First-principles data

ZnC2O4 (P21/c) by DFT-r2SCAN -> energy of formation -1.34 eV/atom; vs experimental value: formation enthalpy -984.7 kJ/mol (powder)
TaNiSi (F-43m) by DFT-r2SCAN -> net moment 0.00 μB/atom
Ca6Sn2O (Fm-3m), face: (1 0 0) by a learned potential, on slabs that it relaxed and DFT didn't -> mean surface energy of the equilibrium shape, from slabs that a learned potential relaxed and DFT didn't 0.82 J/m², share of the equilibrium shape on its main form of face, from slabs that a learned potential relaxed and DFT didn't 76 %, flatness of the equilibrium shape, from slabs that a learned potential relaxed and DFT didn't 1, elongation of the equilibrium shape, from slabs that a learned potential relaxed and DFT didn't 1, sphericity of the equilibrium shape, from slabs that a learned potential relaxed and DFT didn't 0.94, share of the equilibrium shape on {100}, from slabs that a learned potential relaxed and DFT didn't 3 %
Sc5Ge4Se14 (C2/m) by r²SCAN+rVV10 -> bulk modulus 30 GPa
sodalite-type tetracalcium trialuminate by DFT-r2SCAN -> net moment 0.00 μB/atom
vacancy-ordered double perovskite cesium hexaiodoplatinate by DFT-r2SCAN -> net moment 0.00 μB/atom
TaMoBC (Cmcm) by DFT-r2SCAN -> volume 10.7 Å³/atom
NiZr7Te14 (P-3) by DFT-r2SCAN -> energy of formation -0.98 eV/atom
La4Os(103) surface (I41/amd) by DFT (LDA) -> work function 2.79 eV
Na4Zn3S5 (Pnma) by DFT-r2SCAN -> energy of formation -1.15 eV/atom
PbZn6Pd7F42 (R-3) by r²SCAN0 -> calculated band gap 4.50 eV
MgZn(CN2)2 (I212121) by r²SCAN+rVV10 -> volume 13.2 Å³/atom
NaSr2YCu2Zn2 (P-6m2) by r²SCAN+rVV10 -> volume 28.5 Å³/atom
inverse spinel magnesium orthotitanate (Imma) by DFT-HSE06 -> net moment 0.00 μB/atom
Ba3SnSi3Se(310) surface (Cc) by r²SCAN+rVV10 -> surface energy 0.67 J/m2
CsCuMo3O10 (Pnma) by r²SCAN+U -> bulk modulus 52 GPa
CrW5O18 (P21) by DFT-r2SCAN -> calculated band gap 0.27 eV
Ni3SiTe5 (P31m) by DFT (LDA) -> shear modulus 23 GPa, Young's modulus 61 GPa
Mn2Co5Ir13 (P4/mmm) by DFT-r2SCAN -> density 18.07 g/cm³, energy above competing phases 48 meV/atom, cohesive energy 6.20 eV/atom, states at Fermi level 0.93 per eV per atom
Sr2Cd2As2S (R-3m) by DFT-HSE06 -> calculated least direct gap 1.61 eV, calculated band gap with spin-orbit coupling 1.50 eV
Tb2Fe2NiSi5(121) surface (Ibam) by DFT-r2SCAN -> work function 3.26 eV
NaGaSi2O6 (I41/a) by DFT-r2SCAN -> net moment 0.00 μB/atom
MoIn16Al15Sb31Te (Cm) by r²SCAN+rVV10 -> bulk modulus 51 GPa
Sr17O16(O2) (P-6m2) by DFT-r2SCAN -> energy of formation -2.76 eV/atom
Ba3AuO4(112) surface (I4/mmm) by r²SCAN+rVV10 -> surface energy 0.82 J/m2
Ti3Pt2C2 (R-3m) by DFT-r2SCAN -> bulk modulus 219 GPa
zinc orthovanadate (Zn3V2O8) (P4332) by DFT-r2SCAN -> bulk modulus 124 GPa; vs experimental value: Zn3V2O8 (Cmce): bulk modulus 115 GPa (powder, high-pressure XRD to 15 GPa)
LaPt12Cu21Zn2 (R-3) by DFT-r2SCAN -> net moment 0.00 μB/atom
Hf3SnB8O20 (P1) by DFT-r2SCAN -> density 6.48 g/cm³, energy above competing phases 19 meV/atom, cohesive energy 6.86 eV/atom
KLiGdF5 (P21/c) by DFT-r2SCAN -> density 4.43 g/cm³, energy above competing phases 11 meV/atom, cohesive energy 5.12 eV/atom
Na2Y4SnSe2S6 (C2/m) by DFT-r2SCAN -> shear modulus 32 GPa, Young's modulus 78 GPa
Sn3GeW4O16 (R3) by DFT-HSE06 -> energy of formation -1.82 eV/atom